DFT results

Task: estimate the MACE-MPA-0+D3(BJ) (machine-learned potential) result for trigonal Ga5InSb6 in P3m1.
Answer: VRH shear modulus G 24.46 GPa, Hill-averaged Young's modulus 63.55 GPa, elastic stiffness constant C11 85.35 GPa, elastic stiffness constant C12 39.85 GPa, elastic stiffness constant C13 28.99 GPa and elastic stiffness constant C33 108.8 GPa

Q: What does MACE-MPA-0 (machine-learned potential) give for rock salt CdS (+1% (110) biaxial strain, out-of-plane dimension fixed)?
A: The minimum optical phonon frequency ω_min at the Γ point (imaginary modes negative) is 100.3 1/cm.

Task: estimate the BEEF-vdW result for rhombohedral Au3Sr in R-3m.
Answer: ΔEf -0.57 eV per atom

Task: estimate the r²SCAN result for tetragonal Zr2CuSb3 in P-4m2.
Answer: density 7.623 g cm⁻³, avg. NN distance rNN 2.890 angstrom, unit-cell edge length a 3.928 angstrom, lattice parameter c 8.631 angstrom and ⟨dNN⟩ (Zr site, 9-fold coordination) 2.989 angstrom
As measured, it has a = 3.94 Å (powder X-ray diffraction).

Q: What does PBEsol give for cubic SnTe?
A: The unit-cell edge length a is 6.284 angstrom, the density is 6.592 g cm⁻³, the avg. NN distance rNN is 3.142 angstrom, the minimum first-shell distance around Te is 3.142 angstrom and the maximum first-shell bond length around tellurium is 3.142 angstrom.
In the lab, SnTe (Fm-3m) shows a = 6.31 Å (rocksalt) and a density of 6.45 g/cm³ (cubic).

Q: What does GFN1-xTB (tight binding) give for GeSi5C2 in Pmm2 (+1.2% uniaxial strain along [100])?
A: The minimum optical phonon frequency ω_min at the Γ point (imaginary modes negative) is 102.2 1/cm.

Task: estimate the r2SCAN+rVV10 result for Rh4Fe in I4/m (remark: not the ground state).
Answer: cell volume per atom 13.4 A^3/atom

Task: estimate the MACE-MPA-0 (machine-learned potential) result for trigonal Zn3Mg3S2Te4 in P3m1.
Answer: bulk elastic modulus 42 GPa

Q: What does PBEsol give for tetragonal Al3NAs2 in I-4m2?
A: The theoretical band gap is 0.22 eV.

Task: estimate the ωB97X result for monoclinic SrGeS2 in Pm.
Answer: theoretical band gap 5.37 eV

Task: estimate the TM result for rhombohedral Mo4Ta3 in R3m (remark: doubtful: it includes the strain energy of another functional's geometry).
Answer: ΔEf -0.13 eV per atom

Task: estimate the mTASK result for monoclinic AlLaS2 in P2_1/m.
Answer: electron effective mass m* 0.54 m_e

Q: What does HSE06 give for trigonal HfBaP2O8 in P-3m1 (+1.5% (0001) biaxial strain, out-of-plane dimension fixed)?
A: The theoretical min. direct gap is 6.181 eV.

Task: estimate the LDA result for triclinic RbKI2BrCl in P1.
Answer: theoretical band gap 1.85 eV

Task: estimate the PBEsol result for tetragonal Ag2BeSiS4 in I-42m.
Answer: VRH shear modulus G 27.98 GPa, Hill-averaged Young's modulus 74.97 GPa, elastic stiffness constant C11 93.14 GPa, elastic stiffness constant C12 64.43 GPa, elastic stiffness constant C13 66.88 GPa and elastic stiffness constant C33 129.2 GPa

Q: What does PBEsol give for WIr2 in Cmcm?
A: The near-Fermi-level density of states (DOS, window half-width ≈ 0.2 eV) is 0.574 states/eV per atom, the intraband plasma frequency ωp (isotropic average) is 4.421 eV and the direction-averaged ρλ is 11.93 10⁻¹⁶ Ω m².

Q: What does HSE06 give for rhombohedral TaSc2LiO6 in R3 ((0001) plane strained biaxially by +0.75%)?
A: The theoretical min. direct gap is 6.037 eV, the E(ε) − E(0) is 1.344 meV per atom and the average in-plane stress (σxx + σyy)/2 (tensile > 0) is 2.457 GPa.

Q: What does r²SCAN give for CoSi in C2/m?
A: The bulk elastic modulus is 237 GPa.
Experimentally, CoSi (P213) has a bulk modulus of 207 GPa.

Q: What does r2SCAN+D4 give for monoclinic Ba2OBrI in C2/m?
A: The low-frequency dielectric constant is 6.9.

Q: What does r²SCAN give for triclinic GaPSSe3 in P1?
A: The electron effective mass m* is 0.80 m_e.

Task: estimate the HSE06 result for vacancy-ordered double perovskite Rb2TiCl6 in Fm-3m.
Answer: theoretical band gap 3.50 eV

Q: What does r2SCAN+D3(BJ) give for trigonal SnNbS2Se2 in P-3m1 ((0001) plane strained biaxially by +2.4%)?
A: The cell volume per atom is 23.1 A^3/atom.

Task: estimate the r²SCAN result for CdZnSn2Sb4 in I-4 (at 4.5 GPa).
Answer: minimum optical phonon frequency ω_min at the Γ point (imaginary modes negative) 28.94 1/cm

Task: estimate the PBEsol result for trigonal AgIr2Ru in P3m1 (remark: without LO-TO splitting).
Answer: ω_max(Γ) 243 1/cm